Within HSE06@PBE, the (010) facet of AlGaLi₂O₄ [C2/m] (5.7 Å film) is found to have a calculated band gap of 4.73 eV.

Experiment gives ScAlO3 (Pnma) a volume of 9.30 Å³/atom (293 K, diffraction). Within r²SCAN, ScAlO₃ (scandium aluminate) [Imma] is found to have a volume of 9.5 Å³ per atom.

Within GGA-PBEsol, LiZnSb (lithium zinc antimonide) [F-43m] is found to have a bulk modulus of 47 GPa.

Within GGA-PBE, the (100) facet of Sn₂Pb₂Pd [P2/c] (6.0 Å film) is found to have a surface energy of 0.21 J/m².

Within GGA-PBE, a neutral Si vacancy (site 1 of 2) in Ge3Si3N8 [C2] (28-atom cell) is found to have a net spin moment of the cell of 4.001 μB and a largest spin moment on one atom of 0.495 μB.

BiSbBr6 [C2] was studied in revPBE+D3(BJ) (remark: doubtful: it includes the strain energy of another functional's geometry), where its formation energy equals -0.91 eV per atom.

A 2D sheet of Hf₃S₃Te₂Se [P31m] (2 layers) was studied in GGA-PBE (remark: doubtful), where its ionization energy equals 4.83 eV.

Within PBE+D3(BJ), the (100) facet of AlGa₂AsSb₂ [I-4m2] (5.3 Å film) is found to have a work function of 4.30 eV.